LiGe2Br5 (Cm); r2SCAN; r2SCAN high-frequency relative permittivity: 4.83
GeSiSe3 (C2/m); r2SCAN; r2SCAN high-frequency relative permittivity: 7.35
2H-SiC (P6$_{3}$mc); r2SCAN; r2SCAN high-frequency relative permittivity: 6.58; vs experiment: electronic permittivity = 6.51 (2H, in the basal plane)
BaCa2O3 (P-3m1); r2SCAN; r2SCAN high-frequency relative permittivity: 3.77
NbON (Pca21); r2SCAN; r2SCAN high-frequency relative permittivity: 9.62
zinc blende AgI; r2SCAN; r2SCAN high-frequency relative permittivity: 4.71; vs experiment: electronic permittivity = 4.72 (zinc blende)
Cs$_{2}$AgAlSb$_{2}$ (cesium silver aluminum antimonide) (Ibam); r2SCAN; r2SCAN high-frequency relative permittivity: 8.92
intermetallic CsSrBi (P4/nmm); r2SCAN; r2SCAN high-frequency relative permittivity: 6.02
SrSiTeO$_{6}$ (P312); r2SCAN; r2SCAN high-frequency relative permittivity: 3.12
Rb3Sc(BO3)2 (Fd-3m); r2SCAN; r2SCAN high-frequency relative permittivity: 2.47
ordered Sc$_{0.25}$Al$_{0.75}$N (Amm2); r2SCAN; r2SCAN high-frequency relative permittivity: 4.92
ordered Ga$_{0.5}$Al$_{0.5}$Te (R3m); r2SCAN; r2SCAN high-frequency relative permittivity: 7.78
MoSi$_{2}$N$_{4}$ (R3m); r2SCAN; r2SCAN high-frequency relative permittivity: 6.97
CsInTe2 (C2/c); r2SCAN; r2SCAN high-frequency relative permittivity: 5.31
Bi$_{2}$O$_{3}$ (bismuth oxide) (I$\bar{4}$3d); r2SCAN; r2SCAN high-frequency relative permittivity: 4.06
chalcopyrite MgSiAs$_{2}$; r2SCAN; r2SCAN high-frequency relative permittivity: 8.69
KAuH$_{3}$ (potassium gold hydride) (I4/mmm); r2SCAN; r2SCAN high-frequency relative permittivity: 6.89
LiAlO$_{2}$ (lithium aluminum oxide) (I$\bar{4}$2d); r2SCAN; r2SCAN high-frequency relative permittivity: 2.68
AgAlTe2 (P-4m2); r2SCAN; r2SCAN high-frequency relative permittivity: 7.60
GeS$_{2}$ (C2/c); r2SCAN; r2SCAN high-frequency relative permittivity: 5.03
Ca$_{2}$Ga$_{2}$O$_{5}$ (calcium gallium oxide) (Ima2); r2SCAN; r2SCAN high-frequency relative permittivity: 3.62
Ag$_{4}$CuI$_{5}$ (silver copper iodide) (P$\bar{1}$); r2SCAN; r2SCAN high-frequency relative permittivity: 4.92
CsLiZn$_{2}$Te$_{3}$ (cesium lithium zinc telluride) (P4$_{2}$/mmc); r2SCAN; r2SCAN high-frequency relative permittivity: 6.13
inverse spinel MgAl$_{2}$O$_{4}$ (P4$_{1}$22); r2SCAN; r2SCAN high-frequency relative permittivity: 2.96; vs experiment: MgAl2O4 (Fd-3m): electronic permittivity = 2.77 (300 K, infrared reflectance)
ZrSnO$_{4}$ (zirconium tin oxide) (P2/c); r2SCAN; r2SCAN high-frequency relative permittivity: 4.38
orthorhombic BeSiN$_{2}$ (Pna2$_{1}$); r2SCAN; r2SCAN high-frequency relative permittivity: 4.27
TaSbO5 (P-1); r2SCAN; r2SCAN high-frequency relative permittivity: 4.45
Rb$_{2}$SnCl$_{2}$F$_{2}$ (Pnma); r2SCAN; r2SCAN high-frequency relative permittivity: 2.74
RbTlSe (rubidium thallium selenide) (R3m); r2SCAN; r2SCAN high-frequency relative permittivity: 5.46
NaNbO$_{3}$ (sodium niobium oxide) (Pmc2$_{1}$); r2SCAN; r2SCAN high-frequency relative permittivity: 4.91
Sr$_{6}$Sn$_{2}$NF (Fm$\bar{3}$m); r2SCAN; r2SCAN high-frequency relative permittivity: 17.65
Sc$_{2}$O$_{2}$S (P6$_{3}$/mmc); r2SCAN; r2SCAN high-frequency relative permittivity: 5.81